crystal  symmetry  system  experiment  method  remark  result
tetragonal BaCu2InS4  I-42m, No. 121  -  -  hybrid DFT (HSE06)  -  density of states within about 0.2 eV of the Fermi level 0.358 states/eV per atom
rocksalt magnesium selenide  -  -  MgSe (zinc blende, F-43m): band gap 4.05 eV (300 K)  DFT (r2SCAN)  -  theoretical band gap 2.48 eV
tetragonal W2Pt  I4/mcm, No. 140  -  -  DFT-LDA  -  density of states within about 0.2 eV of the Fermi level 0.645 states/eV per atom
tetragonal ZnGa2SnAs4  I-42m, No. 121  on the lattice of CdGa2SnAs4  -  hybrid DFT (HSE06)  -  theoretical band gap 0.59 eV
Mg5ZnTeS2Se3  P1  -  -  PET-OMat-S+D3(BJ) (machine-learned potential)  -  volume 25.0 Å³ per atom
trigonal Cd6S3Se2Te  P3m1, No. 156  -  -  DFT (PBEsol)  -  elastic constant C44 12.93 GPa; Poisson's ratio (Hill average) 0.370; longitudinal speed of sound in a polycrystal 3.704 km/s; transverse speed of sound in a polycrystal 1.685 km/s; elastic Debye temperature 187.8 K
trigonal InAl5P4As2  P3m1, No. 156  -  -  r2SCAN50  -  theoretical band gap 3.26 eV
orthorhombic CsAuZnSe2  Cmme, No. 67  +2.25% shear strain between [001] and [100]  -  DFT (r2SCAN)  without LO-TO splitting  highest zone-center phonon frequency 227 cm⁻¹
rhombohedral AuAlS2  R-3m, No. 166  -  -  DD-r2SCANH  -  theoretical band gap 2.78 eV
trigonal Cd2MnI6  P-31m, No. 162  -  -  HLE17  -  net magnetic moment 0.56 μB per atom
hexagonal Pd2Cu  P63/mmc, No. 194  -  -  AM05  -  theoretical band gap 0.00 eV
monoclinic Ba8Zn3Cd  C2/m, No. 12  -  -  DFT (PBEsol)  -  longitudinal speed of sound in a polycrystal 2.525 km/s; transverse speed of sound in a polycrystal 1.499 km/s; elastic Debye temperature 143.4 K
tetragonal TiCu2Sn  P4/mmm, No. 123  -  -  rev-vdW-DF2  -  volume 15.9 Å³ per atom
rhombohedral Rb4CsH5  R-3m, No. 166  -  -  hybrid DFT (HSE06)  -  theoretical band gap 3.65 eV
cubic Lu2NiZn  Fm-3m, No. 225  -  -  HISS  -  density of states within about 0.2 eV of the Fermi level 0.411 states/eV per atom; mean Fermi velocity 7.311 10⁵ m/s
Ta4Ti3  P6/mmm  -  -  MS1  -  volume 17.5 Å³ per atom
VMo  P4/mmm  3 + 3 superlattice  -  HISS  -  density of states within about 0.4 eV of the Fermi level 0.623 states/eV per atom
ζ′-Au5Sn  -  +0.75% uniaxial strain along [0001]  -  DFT (PBEsol)  without LO-TO splitting  highest zone-center phonon frequency 138 cm⁻¹
orthorhombic BaAl2Te4  Cccm, No. 66  -  -  DFT (r2SCAN)  -  density 4.593 g/cm³; mean distance to the nearest neighbour 2.771 Å; lattice constant a 6.753 Å; lattice constant b 12.24 Å; lattice constant c 12.28 Å; mean distance from the Te site to its 2 nearest neighbours 2.637 Å
tetragonal V2In  I4/mmm, No. 139  -3% biaxial strain in the (001) plane  -  DFT (r2SCAN)  without LO-TO splitting  highest zone-center phonon frequency 311 cm⁻¹
alpha-Ga2O3  R-3c  -2.4% biaxial strain in the (10-10) plane  unstrained Ga2O3 (C2/m): volume 10.44 Å³/atom (273 K, diffraction)  BLYP  -  volume 10.3 Å³ per atom
tetragonal Ta3NbRh4  I4/mmm, No. 139  -  -  DFT (r2SCAN)  -  density 13.93 g/cm³; mean distance to the nearest neighbour 2.783 Å; lattice constant a 5.708 Å; lattice constant c 7.666 Å; mean distance from the Nb site to its 12 nearest neighbours 2.807 Å
tetragonal Zr2InAl  P4/mmm, No. 123  -0.5% biaxial strain in the (100) plane  -  hybrid DFT (HSE06)  -  lowest optical phonon at the zone centre (negative if imaginary) 102.7 cm⁻¹
delafossite copper gallium oxide  -  -  CuGaO2 (Pna21): optical gap 1.47 eV (at an unstated temperature, by diffuse reflectance, on a powder)  B1WC  -  theoretical smallest direct gap 3.464 eV
tetragonal Zn2InHgAl2  P4mm, No. 99  -  -  DFT-LDA  doubtful  density of states within about 0.4 eV of the Fermi level 0.330 states/eV per atom
orthorhombic ScIr2RhB2  Cmmm, No. 65  -  -  DFT (r2SCAN)  -  density of states within about 0.2 eV of the Fermi level 0.360 states/eV per atom
tetragonal CsRbMg2As2  P4mm, No. 99  -  -  DFT (PBEsol)  -  hole mass (harmonic mean over directions) 0.602 m_e; shear modulus (Hill average) 16.03 GPa; Young's modulus (Hill average) 38.81 GPa; elastic constant C11 61.52 GPa; elastic constant C12 7.69 GPa
cubic LaNiBi  F-43m, No. 216  -  -  HISS+SOC  -  theoretical smallest direct gap 0.987 eV; hole mass (harmonic mean over directions) 0.180 m_e; shear modulus (Hill average) 41.75 GPa; Young's modulus (Hill average) 106.5 GPa; elastic constant C11 174.0 GPa; elastic constant C12 31.26 GPa
rhombohedral Ge4As7N  R3, No. 146  -  -  DFT (PBEsol)  doubtful: the cell is unstable against strain in DFT  elastic constant C11 91.11 GPa; elastic constant C12 66.18 GPa; elastic constant C13 45.91 GPa; elastic constant C33 99.66 GPa; elastic constant C44 -4.98 GPa
monoclinic V3Ru2Ir  C2/m, No. 12  -  -  DFT (r2SCAN)  -  density of states within about 0.2 eV of the Fermi level 1.275 states/eV per atom
BaRaCaWO6  F-43m  -  -  DD-RSH-CAM  -  theoretical band gap 5.48 eV
B1 yttrium nitride  -  -  volume 14.50 Å³/atom (diffraction)  LAK  -  volume 15.0 Å³ per atom